| crystal | space group | case | functional | remark | top zone-centre optical mode [cm⁻¹] | experiment |
|---|---|---|---|---|---|---|
| ZnMgGe₂O₆ | R3 | - | rigid-ion Morse (force field) | without LO-TO splitting | 865 | - |
| CdCl2 | P63mc | on the lattice of CdBr2 | PBE+D3(BJ) | without LO-TO splitting | 210 | - |
| Ni5In4Sn | Cm | - | PET-OMat-S (machine-learned potential) | without LO-TO splitting | 235 | - |
| BiAlO₃ | R3̄ | - | MACE-MPA-0+D3(BJ) (machine-learned potential) | without LO-TO splitting | 662 | - |
| trigonal Te | - | - | LAK | doubtful: it relaxed to a cell whose proportions differ from the given one's by over 8%; without LO-TO splitting | 154 | highest zone-centre phonon = 142 cm⁻¹ (Raman) |
| SnS₂ | - | 2D sheet, both in-plane lattice constants changed by +0.75% | PW91 | without LO-TO splitting | 342 | - |
| ordered NiGe₀.₂₅Si₀.₇₅ | R3 | - | PET-OMat-S (machine-learned potential) | without LO-TO splitting | 357 | - |
| ordered In₀.₇₅Ga₀.₂₅P | Cm | at the lattice parameters of In₃GaAs₄ | GGA-PBEsol | without LO-TO splitting | 301 | - |
| ordered CdSe₀.₂₅Te₀.₇₅ | P3m1 | - | MACE-MPA-0 (machine-learned potential) | without LO-TO splitting | 170 | - |
| SnGeSi₄ | P3m1 | +1.5% [11̄00] uniaxial strain | DFT-LDA | without LO-TO splitting | 477 | - |
| AlScLa₂O₆ | R3̄ | (0001)-plane biaxial strain: +1.6% | GGA-PBEsol | without LO-TO splitting | 691 | - |
| NbBiCa₂O₆ | I4/m | - | MACE-MPA-0 (machine-learned potential) | without LO-TO splitting | 753 | - |
| B2 CoAl | Pm-3m | +2% biaxial strain in the (001) plane | EAM (force field) | without LO-TO splitting | 283 | - |
| rock-salt SrS | Fm-3m | - | LAK | without LO-TO splitting | 185 | zone-centre TO phonon = 194 cm⁻¹ (NaCl type) |
| AuAgSn2 | Imm2 | - | PET-OMat-S (machine-learned potential) | without LO-TO splitting | 177 | - |
| AuNi₃ | Pm3̄m | - | r²SCAN | without LO-TO splitting | 251 | - |